DFT results

r2SCAN meta-GGA predicts that Cr2Be3Ga (R-3m, no. 166) has a G of 123.9 GPa and an E-modulus of 268 GPa.
r2SCAN meta-GGA predicts that TlMnFeS3 (Pmm2, no. 25) has a mass per unit volume of 5.06 g/cm3 and an atomisation energy per atom of 3.83 eV/atom.
mBJ gives CsSn (C2/c, no. 15) a computed TB-mBJ direct–fundamental bandgap difference ΔE_g of 0.04 eV.
r2SCAN meta-GGA predicts that LaTi2PtAl5 (P4mm) has a V/N of 18.4 Å^3/atom.
DFT (PBE) gives HoAl3 (R-3m, no. 166) a bulk modulus B of 75 GPa.
r2SCAN+rVV10 predicts that CsTiNbO5 (Pnma, no. 62) has a G of 41 GPa and an E-modulus of 104 GPa.
r2SCAN meta-GGA gives Eu2Si2O7 (C2/m) an E_f of -3.15 eV/atom.
r2SCAN+rVV10 predicts that Ac3SnSe3 (C2, no. 5) has a mass per unit volume of 7.94 g/cm3, a ΔE vs. competing phases of 1 meV per atom and an atomisation energy per atom of 5.26 eV/atom.
HSEsol predicts that dipotassium tetrabromopalladate (P4/mmm, no. 123) has an E_f of -1.34 eV/atom. As measured, it has a formation enthalpy of -938.1 kJ/mol, or -1.389 eV/atom (298 K).
r2SCAN meta-GGA predicts that Cs2AlF5 (P-6m2) has a magnetic moment per atom of 0.00 μ_B/atom.
r2SCAN meta-GGA predicts that FeP2S2 (P21/c, no. 14) has an E_f of -0.24 eV/atom.
r2SCAN meta-GGA gives Mo3Si2O13 (P1) a mass per unit volume of 3.57 g/cm3, a ΔE vs. competing phases of 94 meV per atom and an atomisation energy per atom of 5.80 eV/atom.
HSE06 hybrid DFT predicts that lutetium orthotantalate (I41/a, no. 88) has a V/N of 11.9 Å^3/atom. Measurements on LuTaO4 (P2/c) find a volume of 11.92 Å³/atom (diffraction).
DFT (PBE) gives TbWB4 (Cmmm) a G of 195.3 GPa and an E-modulus of 454 GPa.
r2SCAN+U predicts that ordered RaW0.5Mo0.5O3 (I4/mmm, no. 139) has a G of 93 GPa and an E-modulus of 234 GPa.
rev-vdW-DF2 predicts that AgAuBr4 (P21/c) has a mass per unit volume of 6.29 g/cm3 and a ΔE vs. competing phases of 29 meV per atom.
r2SCAN meta-GGA gives Sc4NiPt6Ga6 (Im-3m, no. 229) a magnetic moment per atom of 0.00 μ_B/atom.
r2SCAN meta-GGA predicts that Cs3RhO3 (P-1, no. 2) (remark: the magnetic order is undecided) has a highest magnetic moment on any atom of 0.99 μB and a FM stabilisation energy against the most favourable competing order of 1 meV per magnetic atom.
DFT (PBE) predicts that Rh5B4 (P63/mmc, no. 194) has a V/N of 10.9 Å^3/atom. As measured, Rh5B4 (P63/mmc) has a volume of 10.72 Å³/atom (diffraction).
r2SCANh predicts that ZnSiAsP (I212121, no. 24) has a magnetic moment per atom of 0.00 μ_B/atom.
HSEsol gives wurtzite AlN (P63mc) a V/N of 10.2 Å^3/atom. When it is measured, the volume is 10.43 Å³/atom (diffraction).
PBEsol+U+V predicts that spinel MnFe2O4 (Fd-3m) (element: Mn) has a mean linear-response U of 7.29 eV, an average metal–ligand intersite Hubbard V from linear response of 1.20 eV and a PBEsol+U+V d-orbital weight at the VBM of 17 %.
a learned potential predicts that Y2PtTl (Fm-3m, no. 225) has a relative energy of the lowest competing CSP structure (this crystal = 0, both MLIP-relaxed) of -107 meV per atom.
r2SCAN meta-GGA gives Tl2C2O5 (C2, no. 5) a V/N of 17.5 Å^3/atom.
r2SCAN+U gives ZnCo3Fe8O16 (P1, no. 1) an E_f of -1.62 eV/atom.
derived from G0W0@HSE06 predicts that CsH7 (P213, no. 198) (start: HSE06) has an E_g(G0W0) − E_g(HSE06) of 2.10 eV.
r2SCAN meta-GGA predicts that Re2CoOs4Ir (Amm2, no. 38) has a mass per unit volume of 20.97 g/cm3, a ΔE vs. competing phases of 33 meV per atom, an atomisation energy per atom of 7.49 eV/atom and a DOS at E_F of 0.54 per eV per atom.
r2SCAN meta-GGA predicts that RbKAgMgF6 (P4mm, no. 99) has a mass per unit volume of 4.15 g/cm3, a ΔE vs. competing phases of 38 meV per atom and an atomisation energy per atom of 3.93 eV/atom.
r2SCAN+U gives MgMnHF3 (Cc, no. 9) an E_f of -2.59 eV/atom.
DFT (PBE) predicts that LiMnVO4 (Cmcm, no. 63) has a mass per unit volume of 3.69 g/cm3, a ΔE vs. competing phases of 2 meV per atom and an atomisation energy per atom of 5.47 eV/atom.
r2SCAN meta-GGA predicts that ScNi4In (F-43m) has a G of 69.9 GPa and an E-modulus of 184 GPa.
r2SCAN meta-GGA predicts that TlAlF4·H2O (P-1, no. 2) has a mass per unit volume of 4.82 g/cm3, a ΔE vs. competing phases of 29 meV per atom and an atomisation energy per atom of 4.35 eV/atom.